Calculated properties

vacancy-ordered double perovskite K2TiCl6 (Fm-3m) was studied in TM, where its theoretical direct gap E$_g$,dir equals 2.319 eV. ZrP2O6F2 (P-3m1) was studied in HSE06+D3, where its theoretical direct gap E$_g$,dir equals 6.094 eV. Within DFT-HSE06, MgAg$_2$GeSe$_4$(100) surface (#82) (14.8 Å film) is found to have a theoretical direct gap E$_g$,dir of 1.789 eV. Measurements on Cu2ZnI4 (I-42m) find a band gap of 3.1 eV (film, optical absorption). Within sX-LDA, Cu$_2$ZnI$_4$(101) surface (#121) (15.9 Å film) is found to have a theoretical direct gap E$_g$,dir of 3.364 eV. Within r²SCAN+D3(BJ)-ATM, GaAlNP(110) surface (#26) (12.1 Å film) is found to have a theoretical direct gap E$_g$,dir of 1.603 eV. Within r²SCAN+SOC, Mg$_2$La$_2$Sb$_2$N(100) surface (#139) (9.1 Å film) (remark: doubtful: the gap is so narrow that the bands may be crossed or inverted) is found to have a theoretical direct gap E$_g$,dir of 0.239 eV. K$_2$HgTe$_2$ (#12) was studied in PBEsol+D3(BJ), where its theoretical direct gap E$_g$,dir equals 1.580 eV. Na$_4$GaI$_5$ (#12) was studied in DFT-HSE06, where its theoretical direct gap E$_g$,dir equals 4.020 eV. Within r²SCAN+SOC, ordered Sn$_{0.25}$Ge$_{0.75}$(110) surface (#25) (7.1 Å film, hydrogen-capped) is found to have a theoretical direct gap E$_g$,dir of 1.959 eV. Within DFT-HSE06, Ga$_5$PAs$_3$Sb(11$\bar{2}$0) surface (#160) (6.1 Å film) is found to have a theoretical direct gap E$_g$,dir of 0.932 eV. Measurements on AlN (F-43m) find a smallest direct gap of 5.93 eV (film, spectroscopic ellipsometry). Within HLE17, the (110) face of AlN (aluminum nitride) (#136) (16.8 Å film) is found to have a theoretical direct gap E$_g$,dir of 3.325 eV. A sheet of HfTeHI (#160) (3 layers) was studied in r²SCAN+D3(BJ) (remark: doubtful: the gap is so narrow that the bands may be crossed or inverted), where its theoretical direct gap E$_g$,dir equals 0.226 eV.